Calculated properties

monoclinic Al$_{3}$Cu$_{4}$ [C2/m]
functional: EAM (force field)
B$_{0}$: 148 GPa

(110)-oriented chalcopyrite InLiTe$_{2}$ surface, 13.8 Å film
functional: HSE06@PBE
calculated energy gap: 2.3 eV
lab value: bulk InLiTe2 (chalcopyrite, I-42d): band gap 1.46 eV

monoclinic Al$_{2}$GaN$_{3}$ [Cm]
functional: HSE06@PBE
calculated widest gap in the density of states around E$_{F}$: 4.683 eV
calculated energy gap between occupied and unoccupied states: 4.683 eV
lab value: Al2GaN3 (alloy, P63mc): band gap 4.87 eV (film, optical transmittance and reflectance)

Pt2GeSi [P21/m], (010) surface, 3.6 Å film
functional: DFT (LDA)
density of electronic states g(E) within roughly 0.2 eV on either side of the Fermi level: 0.620 states/eV per atom

tetragonal C$_{3}$GePb$_{4}$ [P-4m2], substitutional boron on the carbon site (site 1 of 2), 16.7% B
functional: LAK
remark: doubtful: the average over energy may be far from the value at the Fermi level itself, and can even change the other way
density of electronic states g(E) within roughly 0.4 eV on either side of the Fermi level: 0.144 states/eV per atom

cubic ordered PbTe$_{0.25}$Se$_{0.75}$ [Pm-3m]
functional: WC
remark: doubtful: it includes the strain energy of another functional's geometry
ΔE$_{mix}$ vs. Fm-3m PbTe and Fm-3m PbSe: 28.61 meV atom⁻¹

(010)-oriented monoclinic ordered In$_{0.4}$Ga$_{0.2}$Al$_{0.4}$P surface [Cm], 6.0 Å film
functional: HSE06@PBE
calculated energy gap: 1.3 eV

rhombohedral Al$_{2}$N$_{5}$Sc$_{2}$Y [R3m], neutral missing aluminum atom (site 1 of 2), 40-atom cell
functional: DFT-PBEsol
remark: doubtful: the moment doesn't fit the electron count, so bands are partly filled on this k-mesh
net spin magnetisation per cell: 1.568 μ_B
largest atomic spin magnetic moment: 0.175 μ_B

monoclinic Li$_{6}$O$_{8}$PV [Pm]
functional: PBE+U
remark: doubtful
electron band mass: 7.52 m₀

GeSi3C3Sn [P3m1], Sb substituting for Si (next to 3 C), 1 in 12
functional: SCAN
remark: doubtful: it includes the strain energy of another functional's geometry
substitution energy: 2.4 eV

(11-20)-oriented trigonal AlAs$_{3}$GaIn surface [P3m1], 8.3 Å film
functional: rVV10
E$_{vac}$ − E$_{VBM}$: 5.2 eV

(100)-oriented orthorhombic PVZr surface [Pnma], 9.8 Å film
functional: DFT-PBEsol
average distance from each atom to its closest neighbor: 2.477 angstrom
extent of the slab's atomic coordinates along the surface normal: 9.500 angstrom
shortest interatomic distance: 2.370 angstrom

cubic Laves phase Cr$_{2}$Nb, substitutional molybdenum on the niobium site, 1 in 8
functional: DFT (LDA)
remark: doubtful
density of electronic states g(E) within roughly 0.4 eV on either side of the Fermi level: 1.103 states/eV per atom

monoclinic Cd$_{5}$SSe$_{5}$Zn [Cm]
functional: RPBE
B$_{0}$: 43 GPa

cubic C$_{4}$Ta$_{3}$Zr [Pm-3m]
functional: DFT-PBEsol
formation energy per atom: -0.8 eV/atom

(010)-oriented monoclinic ordered Mg$_{0.5}$Zn$_{0.5}$S$_{0.25}$Te$_{0.75}$ surface [Cm], 10.6 Å film
functional: DFT-PBE
electron affinity: 3.4 eV

trigonal S$_{5}$SeSn$_{3}$ [P3m1], substitutional tellurium on the sulfur site (site 1 of 5), 1 in 20
functional: LAK
remark: doubtful: it includes the strain energy of another functional's geometry
substitution energy: 1.1 eV

orthorhombic ordered Zr$_{0.5}$Ti$_{0.5}$H [Pmmm]
functional: DFT-PBE
density of electronic states g(E) within roughly 0.4 eV on either side of the Fermi level: 0.607 states/eV per atom

cubic ordered Cs$_{0.25}$K$_{0.75}$NaSe [P-43m]
functional: DFT-r2SCAN
theoretical density: 2.655 g/cc
average distance from each atom to its closest neighbor: 3.178 angstrom
lattice constant a: 7.439 angstrom
mean nearest-neighbour (NN) distance of potassium for a coordination number of 4: 3.179 angstrom
mean nearest-neighbour (NN) distance of cesium for a coordination number of 4: 3.354 angstrom

RuB2 [Pmmn], neutral Ru vacancy, 24-atom cell
functional: DFT-PBEsol
density of electronic states g(E) within roughly 0.4 eV on either side of the Fermi level: 0.264 states/eV per atom

rhombohedral ordered CdHf$_{0.5}$Zr$_{0.5}$O$_{3}$ [R3], neutral missing cadmium atom (site 1 of 2), 30-atom cell
functional: DFT-PBE
average displacement of first-nearest-neighbor atoms away from the defect site: 0.183 angstrom
maximum atomic displacement in the host lattice: 0.300 angstrom

tetragonal C$_{2}$TaZr [P4/mmm], substitutional molybdenum on the tantalum site, under -1.6% of biaxial strain in the (001) plane, 1 in 8
functional: DFT-PBE
lattice constant a: 3.193 angstrom
length of lattice vector c: 4.591 angstrom
⟨d$_{NN}$⟩ (dopant site, 6-fold coordination): 2.302 angstrom
atomic volume change ΔΩ/Ω$_{0}$: -0.158 %

(11-20)-oriented trigonal ordered Ga$_{0.5}$Al$_{0.5}$P$_{0.5}$Sb$_{0.5}$ surface [P3m1], 6.1 Å film
functional: DFT-PBE
E$_{surf}$: 0.5 J/m²

monoclinic ordered Zr$_{0.5}$Ti$_{0.5}$SeTe [Pm], 2D form, 1 layer
functional: DFT (LDA)
remark: doubtful
density of electronic states g(E) within roughly 0.2 eV on either side of the Fermi level: 0.293 states/eV per atom